Task: estimate the r2SCAN, of the electrons alone result for FeAs₂P₂ (space group C222₁).
Answer: refractive index 4.728 and birefringence 0.342

Q: What does r2SCAN+rVV10 give for Cd₂As₃I (space group C2/c)?
A: The lowest optical vibration at Γ is 32 cm⁻¹, the highest vibration at Γ, with the longitudinal shift is 265 cm⁻¹ and the mean frequency of the polar vibrations is 61 cm⁻¹.

Task: estimate the DFT-r2SCAN result for Al₂O₂Te (space group Cmc2₁).
Answer: volume 17.1 Å³/atom

Q: What does DFT-r2SCAN give for RbLiO (space group Pnma)?
A: The volume is 16.9 Å³/atom.
In the lab, it shows a volume of 17.11 Å³/atom (diffraction).

Task: estimate the DFT-PBEsol result for NaSn (space group P4/mmm).
Answer: net moment 0.00 μB/atom

Task: estimate the DFT-r2SCAN result for KMgAs (space group F4̄3m).
Answer: volume 25.9 Å³/atom

Q: What does DFT-r2SCAN give for AlVBPO8 (space group P2)?
A: The density is 2.49 g/cm³, the energy above competing phases is 55 meV/atom and the cohesive energy is 6.01 eV/atom.

Task: estimate the DFT-r2SCAN result for YPtBi (space group F-43m).
Answer: plasmonic quality −ε1/ε2 at 633 nm 0.00, reflectance at 633 nm 49 % and transmittance of daylight through a film 10 nm thick 21 %

Q: What does DFT-PBE give for YSiI (space group P3̄m1) (wavelength: 633, thickness: 10)?
A: The chroma C* is 9, the share of sunlight that a flat surface absorbs is 53 %, the share of daylight that a film 10 nm thick passes is 64 % and the width of the hyperbolic range of photon energy is 1.43 eV.

Task: estimate the DFT-r2SCAN result for NaLiAu (space group Fmmm).
Answer: volume 21.4 Å³/atom

Task: estimate the HSE06+D3 result for GaSe (space group P3̄m1).
Answer: volume 23.6 Å³/atom
As measured, GaSe (P63/mmc) has a volume of 24.24 Å³/atom (diffraction).

Task: estimate the r2SCAN+rVV10 result for BeSn2OF4 (space group C2/m).
Answer: net moment 0.00 μB/atom

Q: What does DFT-HSE06 give for NaHgBS₃ (space group P6̄c2)?
A: The calculated band gap is 2.86 eV.

Task: estimate the HSE06 with spin-orbit coupling result for La2SnS4 (space group Cc).
Answer: excess of the least direct gap over the band gap by HSE06 with spin-orbit coupling 0.05 eV and narrowing of HSE06's band gap by spin-orbit coupling 0.06 eV

Task: estimate the DFT-r2SCAN result for SrLaNi₄P₄ (space group P4/nmm).
Answer: bulk modulus 94 GPa

Q: What does DFT-HSE06 give for SeO2 (space group Pmc21)?
A: The calculated band gap is 4.84 eV.

Task: estimate the DD-r2SCANH with spin-orbit coupling result for RbLaS₂ (space group R3̄m).
Answer: excess of the least direct gap over the band gap by DD-r2SCANH 0.27 eV

Task: estimate the r2SCAN+rVV10 result for Bi₂Sn₂Se₅ (space group C2/m).
Answer: volume 29.3 Å³/atom

Q: What does DFT-r2SCAN give for AcSeBr (space group P21/c)?
A: The volume is 36.4 Å³/atom.

Task: estimate the DFT-PBEsol result for NaZnGe (space group P4/nmm).
Answer: volume 19.9 Å³/atom

Q: What does DFT-r2SCAN give for Sm2VO4(PO4) (space group C2/m) (remark: 4f moments left out)?
A: The net moment is 0.00 μB/atom.

Q: What does DFT-r2SCAN give for Rb₃AgO (space group Pm3̄m)?
A: The electronic permittivity is 5.42, the lowest optical vibration is 36 cm⁻¹, the highest vibration at Γ, with the longitudinal shift is 226 cm⁻¹ and the frequency of Ag in step with its own copies is 40 cm⁻¹.

Task: estimate the r2SCAN+rVV10 result for LaThN₂I (space group I4mm) (temperature: 300).
Answer: lattice thermal conductivity in its best direction at 300 K by the Boltzmann equation in r2SCAN 9.39 W/(m K), lattice thermal conductivity in r2SCAN with dispersion forces at 300 K in the worst direction 0.88 W/(m K), ratio of the lattice thermal conductivity in r2SCAN with dispersion forces at 300 K in the best direction to that in the worst 10.6, mean lattice thermal conductivity with one isotope of each element at 300 K by the Boltzmann equation in r2SCAN 6.56 W/(m K), mean width of the phonons, as a share of their frequency, in r2SCAN with dispersion forces at 300 K 1.4 % and share of the lattice thermal conductivity that is tunnelling between modes at 300 K by the Boltzmann equation in r2SCAN 1 %

Q: What does DFT-HSE06 give for BaHSI (space group P6₃mc)?
A: The calculated band gap is 4.83 eV.

Task: estimate the r2SCAN with spin-orbit coupling result for TlInS₂ (space group R3̄m).
Answer: band gap with spin-orbit coupling in r2SCAN 0.90 eV
When TlInS2 (layered, C2/c) is measured, the band gap is 2.28 eV (fundamental absorption edge).

Q: What does DFT-HSE06 give for Nb₃TeCl₇ (space group P3̄m1)?
A: The calculated band gap is 1.57 eV.

Q: What does DFT-r2SCAN give for ZnTiN₂ (space group I4̄2d) (temperature: 300)?
A: The lattice thermal conductivity in its best direction at 300 K by the Boltzmann equation in r2SCAN is 30.07 W/(m K), the mean lattice thermal conductivity with one isotope of each element at 300 K by the Boltzmann equation in r2SCAN is 28.89 W/(m K), the share of the heat-carrying phonons' scattering that is by four-phonon collisions at 300 K by the Boltzmann equation in r2SCAN is 4 % and the free path beyond which half of the heat is carried at 300 K by the Boltzmann equation in r2SCAN is 163.4 nm.

Task: estimate the DFT-r2SCAN result for NaAuPb (space group F-43m).
Answer: volume 26.1 Å³/atom

Q: What does DFT-r2SCAN give for 2H-CuAlO2 (space group P63/mmc)?
A: The net moment is 0.00 μB/atom.

Q: What does r2SCAN+rVV10 give for KCaCeSbO₆ (space group R3)?
A: The density is 5.13 g/cm³, the energy above competing phases is 50 meV/atom and the cohesive energy is 5.41 eV/atom.

Task: estimate the DFT-PBEsol result for NaAu₄Cd₂ (space group I4/mmm).
Answer: phonon-limited resistivity at 300 K along the best direction 8.18 μΩ cm, ratio of the highest to the lowest resistivity by direction 1.04, phonon-limited resistivity at 77 K by Ziman's formula 1.83 μΩ cm, rise of the phonon-limited resistivity with temperature at 300 K 0.34 % per K, Drude lifetime of the electrons at 300 K 18.2 fs and plasma energy in PBEsol 5.70 eV

Task: estimate the G₀W₀@r2SCAN (with r2SCAN's spin-orbit coupling added) result for NaCaI₃ (space group R3c).
Answer: calculated least direct gap by G0W0 with spin-orbit coupling 6.04 eV and calculated excess of the least direct gap over the band gap by G0W0 with spin-orbit coupling 0.00 eV